DFT results

compound  symmetry  system  method  calculated band gap [eV]  expt.
CuAl2SbSe2  I-4m2  -  hybrid DFT (HSE06)  1.1  -
perovskite FeSrO3  -  spiral magnetic structure, 120° turn angle  hybrid DFT (HSE06)  0.0  FeSrO3 (Pm-3m): band gap 0.0 eV (film, ellipsometry)